Computed values

Experiment gives unstrained MgS (Fm-3m) a volume of 17.61 Å³/atom (diffraction). Within GGA-PBEsol, B4 MgS (+1.6% biaxial strain in the (0001) plane) is found to have an atomic volume of 22.8 Å³ per atom. Within LDA, TiHfSi₂O₈ (space group I-4m2, #119) (+1.2% biaxial strain in the (001) plane) is found to have a computed lowest direct bandgap of 2.420 eV. Within GGA-PBE, Ru₃ScC (space group Pm-3m, #221) is found to have a lowest ω_opt(Γ) (< 0 if imaginary) of 123.4 cm-1. Within PET-OMat-S (machine-learned potential), TiTa₅C₂N₄ (space group Cm, #8) is found to have a K0 of 285 GPa.